Calculated properties

PBE predicts that V2Ti8C3N3 (space group P3m1, trigonal) has a density of states within about 0.4 eV of the Fermi energy of 0.650 states/eV per atom.
LDA gives a Ga-on-Ge substitution in GeSi7 (space group R3m, rhombohedral) (1-in-4 replacement) (remark: doubtful) an avg. dopant–NN distance (4 neighbors) of 2.361 Å.
PBEsol gives a Pt-on-Co substitution (6-fold site) in Co7Ti4Ge6 (space group Im-3m, cubic) (1-in-14 replacement) a unit-cell parameter a of 7.623 Å, an avg. dopant–NN distance (6 neighbors) of 2.465 Å and a volume change per atom of 2.092 %.
PET-OMat-S (machine-learned potential) predicts that a (110)-oriented surface of NiPt2Fe (space group P4/mmm, tetragonal) (5.8 Å thin film) has a surface energy σ of 2.1 J/m2.
LAK predicts that a Se-on-N substitution (site 1 of 2) in Hf3CN2 (space group P6322, hexagonal) (8.33% Se doping) has a density of states within about 0.4 eV of the Fermi energy of 0.231 states/eV per atom.
PBEsol predicts that a (101)-oriented surface of PtSi4 (space group P4/nbm, tetragonal) (7.3 Å thin film) has a WF of 4.6 eV.
LDA gives D03 Fe3Si a density of states within about 0.2 eV of the Fermi energy of 0.973 states/eV per atom, a Fermi velocity averaged over the Fermi surface of 1.897 10⁵ m/s, an electron spin polarization in an energy window around EF of 13.26 % and a maximum site-projected spin moment of 2.400 μ_B. When it is measured, the ordered moment is 1.35 μB (DO3 ordered, for Fe, polarized neutron diffraction).
AM05 predicts that Zr2BC (space group R-3m, rhombohedral) has a formation enthalpy of -0.7 eV/atom.
MACE-MPA-0 (machine-learned potential) gives Sn3Si (space group Fmm2) a Hill-averaged shear modulus GH of 12.93 GPa, a Young's modulus E in the Hill approximation of 35.09 GPa and a ΔH_mix from the I4/mmm end members Si and Sn of 101.1 meV per atom.
PBE gives Hg substituting for Cu (4-fold site) in Cu4SnAs10 (space group R3m) (1 in 8) a calculated gap between the highest occupied and lowest unoccupied levels of 0.000 eV.
r2SCAN predicts that a (11-20)-oriented surface of SnPb2S2Se (space group P3m1, trigonal) (6.4 Å thin film) (remark: doubtful: it includes the strain energy of another functional's geometry) has a surface energy σ of 0.4 J/m2.
PBEsol predicts that a (001)-oriented surface of body-centered cubic Ta (10.0 Å thin film) (remark: doubtful: it includes the strain energy of another functional's geometry) has a surface energy σ of 2.7 J/m2. In experiments on Ta (bcc, Im-3m), the mean surface energy is 2.9 J/m² (best value, extrapolated to 0 K).
PBEsol predicts that GaVAl6O12 (space group R3, rhombohedral) has a magnetic moment of 0.1 μB per atom.
PBEsol gives a (110)-oriented surface of B2 AlRu (space group Pm-3m, cubic) (8.5 Å thin film) a WF of 4.8 eV.
r2SCAN predicts that a (110)-oriented surface of PaSO (space group F-43m, cubic) (8.4 Å thin film) has a surface energy σ of -0.8 J/m2.
LDA predicts that TlCsF3 (space group Fm-3m, cubic) has a formation enthalpy of -2.4 eV/atom.
LDA predicts that a neutral vacant N site (next to 4 B) in AlGaB2N4 (space group P3m1, trigonal) (supercell of 32 atoms) has a calculated largest gap near EF of 0.778 eV and a calculated gap between the highest occupied and lowest unoccupied levels of 0.000 eV.
HSE06@PBE predicts that a sheet of InS (space group P63/mmc) (1 layer) has a conduction band minimum below the vacuum level of 4.3 eV.
rev-vdW-DF2 gives a sheet of CuPbO2 (space group P4mm) (2 layers) a calculated Eg of 0.0 eV.
PBEsol gives Ir3Pd (space group Pm-3m) a density of 20.01 g cm⁻³, an average nearest-neighbor distance ⟨dNN⟩ of 2.716 Å, a unit-cell parameter a of 3.842 Å, an average bond length from Pd to its 12 closest atoms of 2.716 Å and an average bond length from Ir to its 12 closest atoms of 2.716 Å.
PBE predicts that BiBa4As (space group Cmcm, orthorhombic) has a mean atomic volume of 42 Å^3/atom.
PET-MAD-S 1.6 (machine-learned potential) predicts that GaAl3SbAs3 (space group Pm) has a longitudinal wave speed cL in a polycrystal of 5.139 km s⁻¹, a transverse sound velocity vt of the polycrystalline aggregate of 2.925 km s⁻¹ and a θD from elastic constants of 333.3 K.
PBE+D3(BJ) gives a (11-20)-oriented surface of Zn3CdO4 (space group P3m1, trigonal) (4.9 Å thin film) a valence band maximum below the vacuum level of 5.9 eV.
PBE predicts that rutile-type IrO2 has a unit-cell parameter a of 4.540 Å, a unit-cell parameter c of 3.189 Å, a density of 11.32 g cm⁻³, an average nearest-neighbor distance ⟨dNN⟩ of 1.981 Å and a minimum atomic pair distance r_min of 1.981 Å. In the lab, it shows a = 4.5, c = 3.15 Å (C4 (rutile) type) and a density of 11.7 g/cm³ (tetragonal, 298 K).